* wolframite-type NiMoO₄: HSE V/N 10.6 Å^3/atom
* ZnAl2B6 [P6/mmm]: HSE V/N 8.6 Å^3/atom
* SiSn [Cm], biaxially strained by -0.5% in the (001) plane: GGA-PBEsol V/N 28.9 Å^3/atom
* ZrAu₄ [I4/m], biaxially strained by +2% in the (001) plane: MACE-MPA-0 (machine-learned potential) V/N 18.6 Å^3/atom
* ScCoBC [Pmm2]: r²SCAN+rVV10 V/N 10.9 Å^3/atom
* Nb3VO10 [P1], -1.6% biaxial strain in the (001) plane: r²SCAN V/N 11.4 Å^3/atom
* Al₄As₃N [Pm-3m]: PET-OMat-S (machine-learned potential) V/N 16.4 Å^3/atom
* In₂Ga₃As₅ [Imm2], biaxially strained by +3% in the (001) plane: WC V/N 26.1 Å^3/atom
* Li₂PbF₆ [R3]: HSE V/N 12.7 Å^3/atom
* Zr₂IrCo [R-3m]: HSE V/N 17.4 Å^3/atom
* Pt₄PdNi [Cmmm]: EAM (force field) V/N 14.6 Å^3/atom
* Li₂HgSiS₂Se₂ [Aem2]: PET-OMat-S (machine-learned potential) V/N 23.2 Å^3/atom
* BaNiO₂ [P3₁21]: rigid-ion Morse (force field) V/N 17.3 Å^3/atom; vs experiment: BaNiO2 (Cmcm): volume 15.66 Å³/atom (diffraction)
* Ti₅WZn₂ [I4/mmm]: r²SCAN+SOC V/N 16.0 Å^3/atom
* PtNi3S6 [R-3], R-3 order with 50% unlike pairs: r²SCAN V/N 15.5 Å^3/atom
* Ga₂B₄N₃P₃ [P3m1]: HSEsol V/N 10.8 Å^3/atom
* La2RhPt3Ge4 [P-4m2]: GGA-PBEsol V/N 18.8 Å^3/atom
* Ca₂PbCl₆ [P-31m], biaxially strained by -1.5% in the (0001) plane: PET-OMAD-S+D3(BJ) (machine-learned potential) V/N 26.5 Å^3/atom
* LaPt₂GeSb [P4/nmm]: PET-OMat-S (machine-learned potential) V/N 21.4 Å^3/atom
* Sc4SbTe3 [Cmmm]: GGA-PBEsol V/N 24.6 Å^3/atom
* C₁₆H₂₈AgN₂O₂ [C2/c]: rVV10 V/N 8.7 Å^3/atom
* Ca₂SiTe₄ [Cmmm]: MACE-MPA-0 (machine-learned potential) V/N 35.1 Å^3/atom
* Hf₄MnRh₃ [P4/mmm], uniaxially strained by +1.6% along [110]: HSE V/N 16.9 Å^3/atom
* KMg4Bi3 [P4/mmm]: PET-OMat-S (machine-learned potential) V/N 33.0 Å^3/atom